First-principles data

When M'-YTaO$_{4}$ is calculated with PBE0, the theoretical smallest valence-to-conduction band separation at the same k-point is 6.93 eV. Experiment gives YTaO4 (C2/c) a band gap of 5.0 eV (transmittance).
When cubic TiBr$_{4}$ is calculated with optB88-vdW, the theoretical smallest valence-to-conduction band separation at the same k-point is 2.57 eV.
When KBO$_{2}$ (R$\bar{3}$c, no. 167) is calculated with r2SCAN0, the theoretical smallest valence-to-conduction band separation at the same k-point is 7.01 eV.
When Ag$_{2}$CrO$_{4}$ (Pnma, no. 62) is calculated with HSE06 hybrid DFT, the theoretical smallest valence-to-conduction band separation at the same k-point is 2.97 eV.
When tetragonal BiOI (P4/nmm) (on the r2SCAN+rVV10 structure) is calculated with DD-RSH-CAM with spin-orbit coupling, the theoretical smallest valence-to-conduction band separation at the same k-point is 2.28 eV. In the lab, it shows a smallest direct gap of 1.94 eV (298 K, optical absorption).
When hexagonal YAlO$_{3}$ (P6$_{3}$/mmc, no. 194) (structure relaxed at the r²SCAN level) is calculated with PBE0, the theoretical smallest valence-to-conduction band separation at the same k-point is 6.43 eV.
We ran HSE06 hybrid DFT on SnP$_{2}$S$_{6}$ (R3, no. 146) and found that its theoretical smallest valence-to-conduction band separation at the same k-point is 2.53 eV.
We ran vdW-DF2 on tetragonal CsO$_{2}$ and found that its theoretical smallest valence-to-conduction band separation at the same k-point is 0.41 eV.
When demicheleite-(Cl) (BiSCl) (Pnma, no. 62) is calculated with r2SCAN meta-GGA, the theoretical smallest valence-to-conduction band separation at the same k-point is 2.32 eV. In the lab, BiSCl (Pnma) shows a band gap of 1.89 eV (SbSI type).
When gamma-WO$_{3}$ (structure relaxed at the r²SCAN level) is calculated with mBJ, the theoretical smallest valence-to-conduction band separation at the same k-point is 2.75 eV. When it is measured, the smallest direct gap is 3.5 eV (direct optical gap, photoelectrochemical).
We ran vdW-DF3-opt2 on BaPd(IO3)4 (P1) and found that its theoretical smallest valence-to-conduction band separation at the same k-point is 1.98 eV. When it is measured, the band gap is 1.97 eV (UV-vis diffuse reflectance).
When beta-FeSi$_{2}$ is calculated with B3LYP, the theoretical smallest valence-to-conduction band separation at the same k-point is 1.82 eV. When it is measured, the smallest direct gap is 0.87 eV (β, 77 K, optical measurements).
When KGaSnSe4 (I222) is calculated with DFT (PBEsol), the theoretical smallest valence-to-conduction band separation at the same k-point is 1.56 eV. In the lab, KGaSnSe4 (γ, cubic, Pa-3) shows a band gap of 2.1 eV.
When orthorhombic PdS2 (Pbca) (on the r2SCAN structure) is calculated with DD-r2SCANH with spin-orbit coupling, the theoretical smallest valence-to-conduction band separation at the same k-point is 1.75 eV.
When Ca$_{4}$LaO(BO$_{3}$)$_{3}$ (Cm, no. 8) is calculated with r2SCAN+rVV10, the theoretical smallest valence-to-conduction band separation at the same k-point is 4.93 eV.
When CsBiGeS$_{4}$ (P2$_{1}$/c, no. 14) (geometry optimized at the r²SCAN+rVV10 level) is calculated with DD-RSH-CAM with spin-orbit coupling, the theoretical smallest valence-to-conduction band separation at the same k-point is 2.90 eV.